Calculated properties

Calculations on SbTaO4 [No. 88] with HISS yield a theoretical minimum direct band gap of 4.202 eV and a direction-averaged hole mass mh (harmonic mean) of 0.990 m_0. When SbTaO4 (Pna21) is measured, the band gap is 3.7 eV (powder, diffuse reflectance).

Calculations on Hf2GeN4 [No. 122] (uniaxially strained by +1.2% along [001]) with DD-RSH-CAM yield a theoretical minimum direct band gap of 3.178 eV.

Calculations on Rb2LiIrF6 [Fm-3m] with LDA (VWN) yield a theoretical minimum direct band gap of 2.014 eV.

With HSE06 hybrid DFT, we obtain for barium indium aluminum telluride (BaInAlTe4) [No. 125] a theoretical minimum direct band gap of 1.836 eV.

With r2SCAN meta-GGA, we obtain for Hf2N2S [No. 164] (at 4 gigapascals) a theoretical minimum direct band gap of 2.333 eV.

Calculations on calcite (CaCO3) ((10-10) plane strained biaxially by +1.5%) with MN12-SX yield a theoretical minimum direct band gap of 7.292 eV.

With BLYP, we obtain for CdCN2 [No. 166] (+1.5% [11-20] uniaxial strain, lateral dimensions fixed) a theoretical minimum direct band gap of 2.198 eV.

Calculations on CsSnGaF6 [P1] with CAM-B3LYP (remark: doubtful: this method may have relaxed the cell to another structure than the given one) yield a theoretical minimum direct band gap of 9.120 eV.

With r2SCAN meta-GGA, we obtain for Bi2Si2O7 [No. 12] a theoretical minimum direct band gap of 2.800 eV.

With r2SCAN+D3(BJ), we obtain for BaSrHgP2 [Cmc21] a theoretical minimum direct band gap of 0.687 eV.

With SCAN+rVV10, we obtain for BaSrHf2O6 [R3] (at 10 GPa) a theoretical minimum direct band gap of 5.238 eV.

Calculations on magnesium mercury zinc sulfide (MgHgZnS3) [No. 8] with HSE06 hybrid DFT yield a theoretical minimum direct band gap of 2.385 eV.

With WC, we obtain for Al3PAs2 [No. 119] (at 3 gigapascals) a theoretical minimum direct band gap of 1.679 eV.

Calculations on Sn2Li2AgCsS4 [No. 8] with HSE06 hybrid DFT yield a theoretical minimum direct band gap of 2.598 eV.

Calculations on GeBi2Te4 [No. 160] with HSE06 hybrid DFT yield a theoretical minimum direct band gap of 0.680 eV. In experiments on GeBi2Te4 (R-3m), the band gap is 0.2 eV (0 K).

Calculations on SrSeS [No. 63] with HSEsol yield a theoretical minimum direct band gap of 1.848 eV.